Formula	Symmetry	System	Theory	Formation enthalpy [eV per atom]	measured
Ca3Lu2P4	C2/m, monoclinic	-	r2SCAN+rVV10	-1.39	-
LuFeSi	Pnma	-	r2SCAN	-0.55	-
NbBe4Al	Cmmm, orthorhombic	ISPIN = 1	r2SCAN	-0.15	-
SrHg2Tl	Fm-3m	-	r2SCAN	-0.42	-
TiTaB4	R-3m, rhombohedral	-	r2SCAN	-0.91	-
RbScTa2O7	I-4m2, tetragonal	-	r2SCAN	-3.14	-
PrThSbSe	R3m, rhombohedral	-	r2SCAN+rVV10	-1.59	-
Co2NbO6	P-31m, trigonal	-	r2SCAN	-1.81	-
Li10Zn2O7	P-1, triclinic	-	r2SCAN	-1.90	-
Li2GdGaSe4	I-42m, tetragonal	-	r2SCAN+rVV10	-1.38	-
VMo2C2	Cm	-	r2SCAN	-0.28	-
UAu2Al2	P4/nmm, tetragonal	-	r2SCAN	-0.53	-
Ni2SnSb3As2	P-1, triclinic	-	r2SCAN	-0.13	-
PbCoO(PO4)	C2/c	-	r2SCAN+U	-1.89	-
EuPb	P4/mmm, tetragonal	-	r2SCAN	-0.71	-
lepidocrocite (iron(III) oxyhydroxide)	Cmcm, orthorhombic	-	r2SCAN	-1.38	formation enthalpy -549.6 kJ/mol (powder, 298.15 K, acid-solution calorimetry)
NbAuZn	P-6m2, hexagonal	-	r2SCAN	-0.11	-
LuNi5	P6/mmm	-	PBE	-0.32	-
Sc2SnF8	P4/nmm, tetragonal	-	r2SCAN+rVV10	-3.75	-
RbCoOBr2	Pbcm, orthorhombic	-	r2SCAN+rVV10	-1.32	-
CoGaAl2O6	R3, rhombohedral	-	r2SCAN+U	-2.52	-
Li2CdCl4	Cm, monoclinic	-	r2SCAN+rVV10	-1.80	-
Sr7Ti2O11	C2/m, monoclinic	-	r2SCAN	-3.20	-
NdPd6Pb	P4/mmm	-	r2SCAN	-0.56	-